MgCdZnS3 in P3m1
functional: DFT-PBEsol
direction-averaged hole mass mh (harmonic mean): 0.441 m₀
VRH shear modulus G: 20.86 GPa
Hill-averaged Young's modulus: 56.50 GPa
second-order elastic constant C11: 97.05 GPa
second-order elastic constant C12: 48.01 GPa

TaNbC2 in P-4m2
functional: DFT-PBEsol
average volume per atom: 13.8 A^3/atom

zinc-blende GaSb in F-43m
functional: DFT-PBE
average volume per atom: 30.0 A^3/atom

WIr2Ag in P4/mmm
functional: PET-MAD-S 1.6 (machine-learned potential)
VRH shear modulus G: 87.67 GPa
Hill-averaged Young's modulus: 228.6 GPa
second-order elastic constant C11: 313.0 GPa
second-order elastic constant C12: 106.9 GPa
second-order elastic constant C13: 155.3 GPa
second-order elastic constant C33: 288.1 GPa

RuCoSi2 in P4/mmm
functional: DFT-PBEsol
second-order elastic constant C13: 166.9 GPa
second-order elastic constant C33: 441.2 GPa
second-order elastic constant C44: 77.80 GPa
ν (Hill average): 0.343
isotropic aggregate VP: 6.912 km s⁻¹
isotropic aggregate VS: 3.381 km s⁻¹

YScCu2 in Fm-3m
functional: PET-OMAD-S (machine-learned potential)
isotropic aggregate VS: 2.232 km s⁻¹
θD^el: 282.8 K

Ti2NbAl5 in P4/mmm
functional: PET-OMAD-S (machine-learned potential)
remark: without LO-TO splitting
ω_max(Γ): 327 cm-1

C54 TiSi2, ε_[010] = +0.75%, uniaxial
functional: DFT (r2SCAN)
density of electronic states g(E) within roughly 0.2 eV on either side of the Fermi level: 0.340 states/eV per atom
intraband plasma frequency ωp (isotropic average): 5.352 eV
⟨ρλ⟩ (orientational average): 12.15 10⁻¹⁶ Ω m²
observed: unstrained TiSi2 (Fddd): plasma energy 4.2 eV (Drude fit to optical constants)

defect chalcopyrite ZnGa2Se4
functional: DFT (LDA)
E_form: -0.61 eV atom⁻¹

Zr2CN in P-6m2
functional: DFT-PBEsol
phonon-limited basal-plane resistivity at 300 K: 28.67 μΩ·cm
e-ph resistivity at 300 K (I ∥ c): 18.80 μΩ·cm
λep: 0.391
electron mean free path at 300 K: 8.184 nm

delafossite CuInO2 in R-3m
functional: DFT-PBEsol
electron effective mass m*: 0.49 m₀

δ′-NbN in P6_3/mmc, -2% equibiaxial strain in (0001)
functional: DFT-PBEsol
bulk resistivity × MFP, basal plane: 26.63 10⁻¹⁶ Ω m²
ρ × λ parallel to the c axis: 18.37 10⁻¹⁶ Ω m²
total energy per atom referenced to zero strain: 20.43 meV per atom
mean in-plane stress σ∥ (positive = tensile): -16.29 GPa